Simulation summary

Within TM, CuNiLa₂Ge₂ in P6̄m2 (remark: doubtful: the average over energy may be far from the value at the Fermi level itself, and can even change the other way) is found to have an electronic density of states near the Fermi level (within about 0.2 eV) of 0.639 states/eV per atom. Within PBEsol, CaF₂ in Fm3̄m is found to have a reciprocal of the direction-averaged inverse hole effective mass of 2.037 m₀. Pt₈SbP₂ in C2/m was studied in r2SCAN, where its average nearest-neighbor distance at the 2-coordinate Pt site equals 2.462 Å. Within HSE06, K₂O in Pnma is found to have a calculated band-gap energy of 3.69 eV. When unstrained PbCsCl3 (Pm-3m) is measured, the volume is 35.22 Å³/atom (diffraction). cubic PbCsCl₃ (-1% (001) biaxial strain) was studied in PBEsol, where its mean atomic volume equals 34.6 A^3/atom. InPdCaGe in R3m was studied in r2SCAN, where its mean atomic volume equals 23.4 A^3/atom. Within r2SCAN, Ni₅FeV₂ in Cmmm (cell parameters taken from V₂FePt₅) (remark: doubtful) is found to have a calculated band-gap energy of 0.00 eV. Within LDA, PtCo₂FeN in P4/mmm (at a pressure of 6 GPa) is found to have a calculated band-gap energy of 0.00 eV. Within HSE06+D3, C9H6FNO3Se in P-1 (on the lattice of C9H6FNO3S) is found to have a calculated band-gap energy of 4.02 eV. Zr4TiC4 in I4/m was studied in PET-OMat-S (machine-learned potential), where its bulk modulus K equals 172 GPa. AgInSb in I4mm was studied in PBEsol, where its mean atomic volume equals 22.7 A^3/atom. C₄H₅N₃O₅ in P1̄ (at a pressure of 3 GPa) was studied in r2SCAN+D3(BJ) (remark: doubtful), where its me* equals 4.17 m₀. ordered Zr₀.₇₅Ti₀.₂₅As in P3m1 (at a pressure of 5 GPa) was studied in HSE12, where its calculated band-gap energy equals 0.00 eV. AgCoW₂ in Pmm2 (at a pressure of 6 GPa) was studied in PBEsol+DMFT, where its highest long-lived on-site d-electron moment in the paramagnetic (PM) phase equals 0.245 μB, its max. d-shell μ_inst equals 1.503 μB and its quasiparticle mass enhancement factor m*/mb equals 1.202. PdO₂F₂ in P1̄ (under biaxial strain of +2.4% in the (100) plane, other dimensions fixed) was studied in r2SCAN+D3(BJ), where its strain energy equals 4.207 meV atom⁻¹ and its average in-plane stress (tensile positive) equals 2.920 GPa. TiLi₂Na₂S₂O₂ in C2/m (at a pressure of 16 GPa) was studied in PET-OMat-S (machine-learned potential), where its mean atomic volume equals 11.6 A^3/atom. C10H4Br2N4S4 in P21/c was studied in HISS, where its me* equals 1.47 m₀. Within HSE06, famatinite-type Cu₃SbSe₄ (under biaxial strain of -2.25% in the (110) plane, other dimensions fixed) is found to have an electronic density of states near the Fermi level (within about 0.2 eV) of 0.049 states/eV per atom. Within PET-OMat-S (machine-learned potential), AgNi₃Fe in Cmcm (remark: without LO-TO splitting) is found to have a highest phonon wavenumber at q = 0 (without LO–TO splitting) of 254 cm-1. Ti₂OF₅ in Imm2 was studied in r2SCAN, where its lattice parameter a equals 5.518 Å, its b lattice parameter equals 7.602 Å, its cell parameter along the c axis equals 5.517 Å, its crystallographic density Dx equals 2.967 g/cc and its mean distance to the closest neighbouring atom equals 1.901 Å. Ga₄InAs₄Sb in Cm was studied in GAM (remark: doubtful: the gap is so narrow that the bands may be crossed or inverted), where its calculated Eg^dir equals 0.125 eV. ordered Hf₀.₅Ti₂.₅Ge₂ in P4/m was studied in PET-OMat-S (machine-learned potential), where its formation energy from the elements equals -0.65 eV/atom. Zr₂S₃ in C2/m was studied in BLYP, where its calculated band-gap energy equals 0.00 eV. Within PBEsol, CoPt2Cu2 in P-3m1 (-1.2% uniaxial strain along [0001]) is found to have a mean atomic volume of 12.9 A^3/atom. C₃₆H₃₂O₄ in P1̄ was studied in PBEsol0, where its calculated band-gap energy equals 5.00 eV. In the lab, Nb3B4 (Immm) shows a = 3.137, b = 3.305, c = 14.82 Å (diffraction, on the paper's own axes). In the lab, unstrained Nb3B4 (Immm) shows a density of 7.3 g/cm³. Nb₃B₄ in Immm (-1% (100) biaxial strain) was studied in r2SCAN, where its lattice parameter a equals 3.161 Å, its b lattice parameter equals 3.269 Å, its cell parameter along the c axis equals 13.96 Å, its crystallographic density Dx equals 7.414 g/cc, its mean distance to the closest neighbouring atom equals 2.060 Å and its shortest bond length from B to its first coordination sphere equals 1.790 Å. Within r2SCAN+rVV10, PbGe14Si in P3m1 (at 3 GPa) is found to have an electronic density of states near the Fermi level (within about 0.4 eV) of 0.106 states/eV per atom. Within BLYP, SnIn₂Ni₆Sb in P6̄m2 is found to have an electronic density of states near the Fermi level (within about 0.2 eV) of 0.592 states/eV per atom. Within HLE17, InPdNiSrSi in Pma2 is found to have an electronic density of states near the Fermi level (within about 0.4 eV) of 0.541 states/eV per atom. Cu₂LaAsP in Cmmm was studied in PBEsol, where its electronic density of states near the Fermi level (within about 0.4 eV) equals 0.356 states/eV per atom and its energy relative to the ordered Cmcm structure equals 1.325 meV atom⁻¹. GaW₂C in R3m was studied in r2SCAN+SOC, where its formation energy from the elements equals 0.11 eV/atom. Within r2SCAN, CuSc₃O in Cmcm (at a pressure of 1.5 GPa) is found to have a mean atomic volume of 15.9 A^3/atom.